Simulation summary

According to PW91, cubic perovskite CaMoO3 (space group Pm-3m) has a volume of 12.4 Å³ per atom. Experimentally, CaMoO3 (Pnma) has a volume of 11.84 Å³/atom (diffraction). At the revPBE level, B2 AuCd (biaxially strained by +0.8% in the (001) plane) shows a lowest optical phonon at the zone centre (negative if imaginary) of 116.0 cm⁻¹. According to GFN1-xTB (tight binding), SnGe3 (tin germanide) (space group No. 160) has a volume of 26.2 Å³ per atom. According to DFT-PBE, PdPtNi2 (space group P4mm) (on the lattice of CoPtNi2) has a net magnetic moment of 0.44 μB per atom. At the r2SCAN+rVV10 level, HfZrS4 (space group P-3m1) (+3% biaxial strain in the (0001) plane) shows an energy relative to the unstrained cell of 20.36 meV/atom and a mean in-plane stress, positive in tension of 4.692 GPa. According to DFT-PBEsol, Ga2AlAs3 (gallium aluminum arsenide) (space group No. 156) has a theoretical band gap of 0.73 eV. According to DFT-PBE, BaSrTiRuO6 (space group No. 99) (biaxially strained by -1.5% in the (110) plane) has a density of states within about 0.2 eV of the Fermi level of 0.384 states/eV per atom, an energy relative to the unstrained cell of 6.341 meV/atom and a mean in-plane stress, positive in tension of -5.181 GPa. At the PW91 level, wurtzite AlAs (space group P63mc) (-3.6% uniaxial strain along [11-20]) shows a theoretical band gap of 1.45 eV. Measurements on unstrained AlAs (phase not stated) find a band gap of 2.2 eV (at 0 or 4 K). At the DFT (LDA) level, 1T-HfS2 (space group No. 164) (ε_[1-100] = -2%, uniaxial) shows a hole mass (harmonic mean over directions) of 0.575 m_e. According to MACE-MPA-0 (machine-learned potential), Mg2Zn3O5 (magnesium zinc oxide) (space group No. 160) (biaxially strained by -3% in the (10-10) plane) has a volume of 12.0 Å³ per atom. At the DFT-HSE06 level, a sheet of GeBiSbTe4 (-2% in-plane uniaxial strain perpendicular to the shortest lattice vector) (remark: doubtful) shows an ionization potential of 5.38 eV. According to SevenNet-0 (machine-learned potential), In3GaN3As (space group No. 156) (+2% biaxial strain parallel to (11-20), zero out-of-plane strain) (remark: doubtful: it relaxed to a cell whose proportions differ from the given one's by over 8%) has an energy relative to the unstrained cell of 7.199 meV/atom and a mean in-plane stress, positive in tension of 3.166 GPa.